Crystal & Space group & System & Theory & Remark & Ionisation energy [eV] & expt. \\
\hline
SnGe$_{3}$C$_{4}$ & - & atomically thin sheet & PBE+D3(BJ) & - & 4.74 & - \\
Hg2PBr & R3m & (11-20) surface, 4.3 Å film & PBEsol & - & 5.82 & - \\
Sn$_{3}$PbO$_{4}$ & P4mm & atomically thin sheet, number of layers: 1 & PBE+D3(BJ) & doubtful & 4.68 & - \\
Ge$_{2}$SSe & Pmc2$_{1}$ & atomically thin sheet, 2 ML & SCAN & doubtful & 4.91 & Ge2SSe (alloy, Pnma): ionisation energy 5.6 eV (XPS) \\
SnZnAsP(010) surface & Cc & thickness t = 8.1 Å & HSE06@PBE & - & 5.42 & - \\
orthorhombic perovskite PbCsBr$_{3}$(010) surface & - & thickness t = 9.3 Å & PBE & - & 5.99 & PbCsBr3 (orthorhombic perovskite, Pnma): ionisation energy 6.53 eV (film, UPS with fitted band onset) \\
BiSb$_{3}$Se$_{2}$Te$_{4}$ & Pm & atomically thin sheet, 2 ML & PBE+D3(BJ) & - & 4.79 & - \\
SnSiC$_{2}$(110) surface & I$\bar{4}$2d & thickness t = 6.7 Å & rev-vdW-DF2 & - & 5.27 & - \\
Ga$_{4}$PAsSb$_{2}$(010) surface & Cm & thickness t = 8.3 Å & PBEsol & - & 4.82 & - \\
PtK$_{2}$C$_{2}$(11$\bar{2}$0) surface & P$\bar{3}$m1 & thickness t = 7.6 Å & TPSS & - & 2.50 & - \\
InGaP2 & Pmn21 & (100) surface, 4.0 Å film & PBEsol & - & 5.52 & - \\
CuPt-type GaInAs$_{2}$(11$\bar{2}$0) surface & - & thickness t = 6.2 Å & PBE & - & 4.82 & - \\